Compound & Symmetry & System & Theory & Remark & Cell volume per atom [Å3/atom] & measured \\
\hline
rock-salt ZrO & Fm-3m & - & DFT-HSE06 & - & 11.7 & volume = 12.33 Å³/atom (diffraction) \\
InGa2P3 & I-4m2 & at 2 GPa & GAM & - & 22.0 & - \\
Hf$_{3}$TiGe$_{2}$ & Fmm2 & - & DFT-PBEsol & - & 18.1 & - \\
LaZrPb & P4/nmm & - & DFT-PBEsol & - & 28.7 & - \\
Rh2CuGe & Fm-3m & - & DFT-PBEsol & - & 12.9 & - \\
Ba$_{3}$MgO & Pm-3m & - & MS0 & - & 35.0 & - \\
Ag$_{2}$In$_{3}$Al$_{3}$ & R32 & - & DFT-HSE06 & doubtful: it relaxed to a cell whose proportions differ from the given one's by over 8% & 20.7 & - \\
Zr$_{2}$Ti$_{2}$GeSi & P4mm & (001) plane strained biaxially by +2% & PET-OMat-S (machine-learned potential) & - & 18.5 & - \\
NbWRuC3 & Amm2 & - & MS-B86bl & - & 10.5 & - \\
CuAgSiSe$_{3}$ & P2$_{1}$ & - & PET-OMat-S (machine-learned potential) & - & 23.3 & - \\
Au$_{2}$Al & I4/mcm & - & DFT-PBEsol & - & 17.6 & - \\
CdInAsS & R3m & uniaxial strain ε = +1.5% along [0001] & r2SCAN-L & - & 27.5 & - \\
Mg2Zn2S3Te & Amm2 & -2.4% uniaxial strain along [010] & r2SCAN+D3(BJ) & - & 22.8 & - \\
NbRuB & P-62m & - & DFT-r2SCAN & - & 12.2 & - \\
MgSiO$_{3}$ post-perovskite & Cmcm & uniaxial strain ε = -1% along [010] & SCAN+rVV10 & - & 8.0 & unstrained MgSiO3 (Pbca): volume = 10.41 Å³/atom (diffraction) \\
hcp Sr & P6$_{3}$/mmc & - & BLYP & doubtful: the pseudopotential, basis or grid may have caused an error & 51.4 & Sr (Fm-3m): volume = 56.32 Å³/atom (diffraction) \\
Cr$_{2}$Ir & Fd-3m & - & DFT (LDA) & - & 11.8 & - \\
LiCaCoH6 & F-43m & -1% biaxial strain in the (110) plane & DFT (LDA) & - & 7.9 & - \\
NaAgC$_{2}$ & P4/mmm & - & DFT-r2SCAN & - & 18.4 & - \\
TaW2MoP4 & P3m1 & - & PET-OMAD-S (machine-learned potential) & - & 14.5 & - \\
Ti$_{4}$MoCo$_{3}$ & P4/mmm & - & PET-OMat-S (machine-learned potential) & - & 13.9 & - \\
La$_{2}$O$_{2}$Se & P-3m1 & at p = 1 GPa & DFT-HSE06 & - & 20.4 & La2O2Se (P-3m1) at ambient pressure: volume = 20.44 Å³/atom (diffraction) \\
Sr2MnZnO2S2 & Cm & - & r2SCANh & - & 19.5 & - \\
Mg$_{2}$ZnAsClI$_{2}$ & Pm & - & DFT (LDA) & - & 29.6 & - \\